ordered Cd<sub>0.25</sub>Mg<sub>0.75</sub>O in Pmm2 / MACE-MPA-0 (machine-learned potential) / heat of formation: -2.33 eV atom⁻¹
Pd<sub>3</sub>Au<sub>2</sub>Al in Cmmm / rMS-RPBEl / electronic DOS in a window of about ±0.4 eV centered on the Fermi energy: 0.305 states/eV per atom
chlorine in C2/m / HSE06+D3(BJ) / conduction-band effective mass: 0.85 m₀
C<sub>8</sub>H<sub>6</sub>N<sub>2</sub>O<sub>2</sub>S<sub>4</sub> in P-1, 6 GPa / rVV10 / average volume per atom: 10.0 Å³ per atom; vs observed: C8H6N2O2S4 (P-1) at ambient pressure: volume 12.81 Å³/atom (298 K, diffraction)